| Crystal | Symmetry | System | Method | Cell volume per atom [Å³/atom] | lab value |
|---|---|---|---|---|---|
| ordered Mg0.5Zn0.5O | #156 | periodic 1/1 multilayer | PBEsol+D3(BJ) | 11.6 | - |
| MgBiSbF12 | P1 | +1.5% biaxial strain in the (001) plane | HSE06+D3(BJ) | 14.0 | - |
| CdNi2AuN | #123 | - | AM05 | 12.9 | - |
| PTaO4 | Cm | - | r²SCAN+D3(BJ)-ATM | 13.4 | - |
| B11 TiAu | - | ε_[001] = +0.8%, uniaxial | r²SCAN+SOC | 16.8 | unstrained TiAu (Pm-3m): volume 17.23 Å³/atom (diffraction) |
| YSc2In3N6 | P-3m1 | - | rVV10 | 13.1 | - |
| ordered PbSe0.75Te0.25 | #65 | - | MACE-MPA-0 (machine-learned potential) | 31.6 | - |
| ordered Ge0.7Si0.3 | #160 | (11-20) biaxial strain, ε = +1.6% | MACE-MPA-0 (machine-learned potential) | 22.9 | - |
| ordered AlP0.4As0.4Sb0.2 | #160 | 1.5 GPa | LDA | 22.2 | - |
| CoAuBi3 | #11 | - | HSE06 | 24.5 | - |
| Fe2Co | P-3m1 | -3% biaxial strain in the (0001) plane | EAM (force field) | 11.0 | - |
| B2Al3P2As3 | #160 | - | rSCAN | 18.2 | - |